Simulation summary

Na$_{2}$MoO$_{2}$F$_{4}$·H$_{2}$O in P2$_{1}$2$_{1}$2$_{1}$
functional: HSE06
calculated E$_{gap}$: 5.35 eV

Li$_{2}$Cu$_{2}$SiTe$_{3}$Se in Pnma
functional: HSE06
calculated minimum vertical gap between the valence and conduction bands: 1.80 eV

CsAg$_{2}$I$_{3}$ in Pnma
functional: HSE06
calculated E$_{gap}$: 3.36 eV

MoRe16OsAs42 in Cm, (110) surface
functional: r2SCAN+rVV10
surface formation energy: 1.13 J m⁻²

ThMn$_{2}$B$_{2}$C (114) surface in I4/mmm
functional: r²SCAN
surface formation energy: 1.93 J m⁻²

K$_{2}$ZnZrSe$_{3}$S in Cm
functional: r2SCAN+rVV10
energy relative to competing phases: 24 meV per atom

Al$_{3}$RuO$_{6}$ (001) surface in C2
functional: r²SCAN
remark: may be polar
surface formation energy: 2.22 J m⁻²

YBiO4 in C2/c
functional: r2SCAN+rVV10
density: 7.67 g/cm^3
cohesive energy per atom: 5.32 eV atom⁻¹

Pb$_{6}$Nb$_{5}$Se$_{16}$ in Cm, spin-paired calculation
functional: r2SCAN+rVV10
formation enthalpy: -0.83 eV atom⁻¹

CoSb$_{2}$ in P2$_{1}$/c
functional: r²SCAN
remark: the magnetic order is undecided
largest local moment: 0.67 μ_B
μ_0M_s: 0.03 T
absolute value of the spin polarization at E$_{F}$: 17 %
ferromagnetic stabilization energy relative to the lowest competing magnetic order: 3 meV per magnetic atom

Al$_{12}$C$_{5}$S$_{8}$ in I$\bar{4}$
functional: DD-RSH-CAM
offset of the lowest direct gap above the band gap calculated with DD-RSH-CAM: 0.11 eV

Ga$_{2}$S$_{3}$ in I4cm
functional: r²SCAN
bulk modulus B: 30 GPa
experiment: Ga2S3 (Cc): bulk modulus 47 GPa (powder, high-pressure X-ray diffraction)

ThRu3 in Cmcm
functional: r²SCAN
total magnetic moment per atom: 0.00 Bohr magnetons per atom

Mo3Ge2N2 in P-6m2, (0001) surface
functional: the study of adsorption in HSE06 (starting from r2SCAN's structures)
adsorption energy E$_{ads}$ of CO calculated with the HSE06 hybrid functional: 0.02 eV

NiGe$_{2}$ in Cmcm, P at infinite dilution
functional: r²SCAN
enthalpy of solution of P: -0.68 eV
solution energy of P referenced to its chemical potential at saturation: -0.16 eV
volume change per P solute atom: -4.5 Å3
excess of the dissolution enthalpy at saturation over its element-referenced value: 0.52 eV

Mg$_{2}$Sc$_{2}$Ti$_{2}$O$_{9}$ in P$\bar{3}$c1
functional: HSE06
calculated minimum vertical gap between the valence and conduction bands: 5.68 eV
density: 3.90 g/cm^3
energy relative to competing phases: 26 meV per atom